Q: What does DFT (PBE) give for tetragonal SrTiO3?
A: The density is 4.996 g/cm³, the mean distance to the nearest neighbour is 2.111 Å, the lattice constant a is 5.558 Å, the lattice constant c is 7.898 Å and the shortest distance from Ti to another atom is 1.973 Å.
When SrTiO3 (I4/mcm) is measured, a = 5.507, c = 7.796 Å (50 K). When SrTiO3 (Pm-3m) is measured, the density is 5.1 g/cm³ (synthetic, specific gravity).

Task: estimate the DFT (PBEsol) result for Ga4NPAs2 (Ama2).
Answer: density 5.288 g/cm³, mean distance to the nearest neighbour 2.148 Å, lattice constant a 7.539 Å, lattice constant b 7.540 Å and lattice constant c 10.47 Å